We ran MACE-MPA-0 (machine-learned potential) on trigonal Al$_{2}$InScO$_{6}$ (space group P$\bar{3}$m1, trigonal) and found that its V/N is 10.9 A^3/atom.
When orthorhombic ZnPd$_{4}$La (space group Cmmm, orthorhombic) is calculated with GGA-PBEsol, the V/N is 17.6 A^3/atom.
We ran WC on rhombohedral SnFe$_{6}$Si (space group R$\bar{3}$m, rhombohedral) and found that its V/N is 11.9 A^3/atom.
We ran r²SCAN on tetragonal CuNb$_{8}$ (space group I4/mmm, tetragonal) and found that its V/N is 17.4 A^3/atom.
We ran WC on rhombohedral BiIn$_{2}$Cu (space group R3m, rhombohedral) and found that its V/N is 24.4 A^3/atom.
We ran GGA-PBEsol on hexagonal AgCaSb (space group P$\bar{6}$m2, hexagonal) and found that its V/N is 25.0 A^3/atom. Measurements on AgCaSb (Pnma) find a volume of 24.75 Å³/atom (diffraction).
We ran r²SCAN on orthorhombic CoRu$_{5}$W$_{2}$ (space group Amm2, orthorhombic) and found that its V/N is 13.6 A^3/atom.
We ran AM05 on P2-sodium cobalt oxide (space group P6$_{3}$/mmc, hexagonal) and found that its V/N is 9.4 A^3/atom.
We ran SevenNet-0 (machine-learned potential) on SnSb3 (space group I4/mmm) and found that its V/N is 30.0 A^3/atom.
We ran GGA-PBEsol on TiFe6Ge4Si2 (space group P6/mmm) (+1.5% uniaxial strain along [1-100]) (remark: doubtful) and found that its V/N is 12.5 A^3/atom.
When Nb3Te2 (space group I4/mmm) (+1.5% uniaxial strain along [110]) is calculated with r2SCAN+D3(BJ), the V/N is 22.4 A^3/atom.
We ran GGA-PBEsol on CsIBr (space group Cm) and found that its V/N is 49.6 A^3/atom.
We ran r²SCAN on monoclinic TiBaS$_{4}$ (space group C2/c, monoclinic) and found that its V/N is 28.0 A^3/atom.
When tetragonal In$_{3}$AgAu$_{3}$Sb$_{2}$ (space group I$\bar{4}$m2, tetragonal) (-2% equibiaxial strain in (110)) is calculated with r²SCAN, the V/N is 23.8 A^3/atom.
We ran GGA-PBEsol on cubic CoUSr$_{2}$O$_{6}$ (space group Fm$\bar{3}$m, cubic) and found that its V/N is 13.4 A^3/atom.
When hexagonal Hf$_{2}$N$_{2}$Se (space group P6$_{3}$/mmc, hexagonal) is calculated with SevenNet-0+D3(BJ) (machine-learned potential), the V/N is 14.8 A^3/atom.
When tetragonal CoGdGe$_{3}$ (space group I4mm, tetragonal) is calculated with HSE, the V/N is 17.5 A^3/atom.
We ran r²SCAN on AgGe2Te3 (space group C2/c) (-1% biaxial strain in the (010) plane) and found that its V/N is 25.3 A^3/atom.
We ran PET-OMat-S (machine-learned potential) on tetragonal Ni$_{3}$PdPtFe$_{5}$ (space group P4mm, tetragonal) and found that its V/N is 12.2 A^3/atom.
We ran GGA-PBEsol on Pb3Zn2CdS3Se3 (space group Cm) and found that its V/N is 27.3 A^3/atom.
When trigonal Mg$_{2}$Pb$_{4}$Se$_{5}$Te (space group P$\bar{3}$m1, trigonal) (+1.2% equibiaxial strain in (11$\bar{2}$0)) is calculated with HSE, the V/N is 27.7 A^3/atom.
We ran MACE-MPA-0 (machine-learned potential) on tetragonal ZrCaLi$_{2}$As$_{4}$ (space group P4mm, tetragonal) (-0.75% equibiaxial strain in (110)) and found that its V/N is 19.0 A^3/atom.
When CoAlSn (space group I4mm) is calculated with r²SCAN, the V/N is 15.4 A^3/atom.
We ran MACE-MPA-0 (machine-learned potential) on HfTi2GeO8 (space group Cmmm) and found that its V/N is 10.9 A^3/atom.
When monoclinic Pt$_{2}$K$_{2}$RbCsTe$_{4}$ (space group C2, monoclinic) is calculated with r²SCAN, the V/N is 35.2 A^3/atom.
We ran SevenNet-0 (machine-learned potential) on TiW2 (space group P63/mmc) and found that its V/N is 17.4 A^3/atom.
We ran DFT-LDA on TlRbLi2Te2 (space group P4mm) and found that its V/N is 28.1 A^3/atom.
When monoclinic Cd$_{2}$PbK$_{2}$Te$_{4}$ (space group C2/m, monoclinic) (+1% uniaxial deformation along [100]) is calculated with GGA-PBEsol, the V/N is 34.5 A^3/atom.
We ran rev-vdW-DF2 on InPbS3 (space group C2/m) and found that its V/N is 25.4 A^3/atom.
When tetragonal Mg$_{4}$ZnS$_{2}$Se$_{3}$ (space group I$\bar{4}$m2, tetragonal) is calculated with SevenNet-l3i5 (machine-learned potential), the V/N is 24.7 A^3/atom.
We ran N12 on tetragonal GaCu$_{2}$AgTe$_{4}$ (space group I$\bar{4}$2m, tetragonal) and found that its V/N is 27.2 A^3/atom.
When hexagonal In$_{5}$C$_{3}$N (space group P6$_{3}$mc, hexagonal) is calculated with SOGGA11, the V/N is 17.0 A^3/atom.